Calculated properties

According to PBEsol, NiCe in Cmcm, No. 63 (-0.5% strain applied along the [010] axis) has a V/N of 19 Å3/atom.
At the MACE-MPA-0 (machine-learned potential) level, MoTaCr2C4 in Pmm2, No. 25 (-0.75% strain applied along the [010] axis) shows a V/N of 10 Å3/atom.
According to r²SCAN, SnAg2PbS4 in I222, No. 23 (optimized from form 1 of I222) has a V/N of 24 Å3/atom.
At the PBEsol level, Ir7Cr in Fm-3m, No. 225 (-1.5% biaxial strain parallel to (111)) shows a V/N of 14 Å3/atom.
At the vdW-DF-C09 level, Y2GeCl2 in R-3m, No. 166 shows a V/N of 25 Å3/atom.
At the PBEsol level, Mo4GaTe4Se4 in F-43m (+0.75% biaxial strain in the (001) plane) shows a V/N of 23 Å3/atom. Measurements on unstrained Mo4GaTe4Se4 (F-43m) find a volume of 23.03 Å³/atom (diffraction).
According to PBEsol, Fe2NiB3 in R32 has a V/N of 8 Å3/atom.
At the SevenNet-0 (machine-learned potential) level, Co3Ga2Al in P4/mmm shows a V/N of 12 Å3/atom.